DFT results

r2SCAN meta-GGA predicts that As5Cr3EuTi [R-3m] has a volume of 18.7 Å^3/atom.
r2SCAN+DMFT at 600 K with a fixed double counting, paramagnetic predicts that BCoNi [Fmmm] (double counting: fixed, bands: r2scan, kelvin: 600) has an Eg (DMFT, paramagnetic) of 0.0 eV, a largest screened local moment along one axis from paramagnetic DMFT of 0.30 Bohr magnetons and a maximum instantaneous local moment along a single axis (DMFT) of 1.45 Bohr magnetons.
r2SCAN+U gives CaCu3HfO12Tc3 [P1] a stabilisation energy of the lowest-energy order found (collinear or non-collinear) with respect to the candidate's own magnetic order of 0.0 meV per magnetic atom, an energy gain of noncollinear order at fixed geometry of 0.0 meV per magnetic atom, an energy lowering from the most stable collinear to a non-collinear spin structure of 0.0 meV per magnetic atom, an energy gain of noncoplanar order over the lowest coplanar or collinear state of 0.0 meV per magnetic atom, a μ₀M (noncollinearity allowed) of 0.00 T and a m_net per magnetic atom (spins free to rotate) of 0.00 Bohr magnetons.
r2SCAN+U gives AlCu5FeGa3O13Sc2 [P3m1] a spin-spiral energy gain over the lowest collinear state of 23.4 meV per magnetic atom, a twist rate of the spin spiral of 779 ° per nm, a spin-spiral period length 2π/q of 5 angstrom and a deviation from collinearity of the nearest mutually rotated spins in the spin spiral of 60 °.
r2SCAN+U predicts that iron(II) chromate (FeCrO4) [I41md] has a degree of spin polarisation of a current flowing in the best direction of 0.00 %, a largest altermagnetic splitting between spin-up and spin-down bands of 0.00 eV, an average altermagnetic spin splitting of 0.000 eV and a stabilization energy of the best altermagnetic state over the best non-altermagnetic state of -128.6 meV per magnetic atom.
r2SCAN+rVV10 predicts that GeS4Te [P63/mmc] has a net magnetization of 0.00 μB/atom.
r2SCAN+rVV10 gives As4HfNi4 [Pm] a volume of 14.4 Å^3/atom.
r2SCAN+rVV10 predicts that Pd3Ru2Sb5 [P212121] (spin-unpolarized) has a formation enthalpy of -0.32 eV/atom.
r2SCAN meta-GGA predicts that CuIrNb [Pnma] has a volume of 14.9 Å^3/atom.
r2SCAN meta-GGA gives SrMg5Ge3 [P4/nmm] a theoretical density of 3.42 g/cm^3, an energy relative to competing phases of -2 meV per atom and a cohesive energy (E_coh) of 2.89 eV/atom.
r2SCAN+DMFT at 600 K with a fixed double counting, paramagnetic gives HfMn4Nb [P63mc] (double counting: fixed, bands: r2scan, kelvin: 600) an Eg (DMFT, paramagnetic) of 0.0 eV, a mass enhancement m*/m from DFT+DMFT of 1.43, a γ per formula unit (DMFT) of 28.8 mJ/(mol K²), a largest screened local moment along one axis from paramagnetic DMFT of 0.51 Bohr magnetons and a maximum instantaneous local moment along a single axis (DMFT) of 2.04 Bohr magnetons.
r2SCAN meta-GGA gives Au2O6RuSc [C2] a theoretical density of 7.96 g/cm^3, an energy relative to competing phases of 50 meV per atom, a cohesive energy (E_coh) of 4.76 eV/atom and an electronic density of states at the Fermi level N(EF) of 0.21 per eV per atom.
r2SCAN meta-GGA predicts that Ag22Cd14S9Zn8 [P-4m2] has a formation enthalpy of -0.33 eV/atom.
r2SCAN+U predicts that O6Sc3W [Ibca] has a theoretical band gap Eg of 2.46 eV.
r2SCAN meta-GGA predicts that Cu2O4Zr [P-1] has a formation enthalpy of -1.83 eV/atom.
r2SCAN+rVV10 gives LiScTe2 [P-3m1] a tellurium release energy referenced to solid Te of 2.12 eV per Te atom and a mass of tellurium liberated in step 1 relative to initial sample mass of 12.5 %.
r2SCAN+rVV10 predicts that OPb3Se3Sr(101) [P4/mmm] (remark: perhaps lowered by a distortion) has a specific surface energy of 0.20 J m-2.
r2SCAN meta-GGA predicts that As2MgSn2 [R-3m] has a net magnetization of 0.00 μB/atom.
r2SCAN meta-GGA predicts that copper phosphate (Cu3(PO4)2) [P21/c] has a largest site-resolved magnetic moment of 0.69 Bohr magnetons, a spontaneous magnetization of 0.00 T and a lowest energy among non-FM spin configurations, referenced to FM of -16 meV per magnetic atom. As measured, Cu3(PO4)2 (P-1) has an ordered moment of 0.68 μB (for Cu).
HSE06 hybrid DFT predicts that MnGaF3 [R3m] has a theoretical minimum direct energy gap of 4.51 eV, a theoretical density of 3.95 g/cm^3 and an energy relative to competing phases of 155 meV per atom.
r2SCAN+rVV10 predicts that O3STe2 [P-6m2] (remark: the magnetic order is undecided) has a net magnetization of 0.05 μB/atom.
r2SCAN0 gives Ca8La2O9Sm [Cmmm] a theoretical density of 4.57 g/cm^3 and an energy relative to competing phases of 53 meV per atom.
r2SCAN+rVV10 predicts that Ga2O3Sn [P2/m] has a volume of 13.4 Å^3/atom.
r2SCAN+rVV10 gives a (010)-oriented surface of bobierrite (Mg3(PO4)2·8H2O) (alternative termination) a specific surface energy of 0.31 J m-2.
r2SCAN+rVV10 predicts that ScSbF6 [Pnma] has a formation enthalpy of -3.38 eV/atom.
r2SCAN meta-GGA gives BaAg [R-3m] (no spin) a theoretical density of 4.84 g/cm^3, a cohesive energy (E_coh) of 2.70 eV/atom and an electronic density of states at the Fermi level N(EF) of 0.561 per eV per atom. Measurements on BaAg (FeB type, Pnma) find a density of 5.68 g/cm³ (X-ray diffraction).
r2SCAN+rVV10 gives In2O5Sn [P-1] a formation enthalpy of -1.86 eV/atom.
PET-OMat, harmonic, on a structure that the potential relaxed and DFT didn't gives Ni2S5Y2 [Cmc21] a frequency of the softest zone-centre optic mode with a machine-learning interatomic potential (negative when imaginary) of 64 1/cm, an ω_max(Γ) (MLIP, no LO-TO splitting) of 328 1/cm, a lowest cell-doubling zone-boundary phonon frequency (MLIP, imaginary modes shown as negative) of 40 1/cm, a MLIP minimum phonon frequency ω_min (negative if imaginary, otherwise 0) of 0 1/cm, a highest phonon frequency from a machine-learned interatomic potential of 332 1/cm and a first moment of the normalised phonon DOS from a machine-learned potential of 193 1/cm.
r2SCAN meta-GGA predicts that BOTi3(100) [Pnma] has a specific surface energy of 2.51 J m-2.
DD-r2SCANH with spin-orbit coupling predicts that vaterite lutetium borate [C2/c] has a DD-r²SCANH direct–fundamental gap difference Eg,dir − Eg of 0.08 eV.
r2SCAN meta-GGA gives AlCuMn2Te4 [I-42m] a net magnetization of 0.00 μB/atom.
r2SCAN meta-GGA gives MoN4Sc3 [P2/c] a volume of 10.9 Å^3/atom.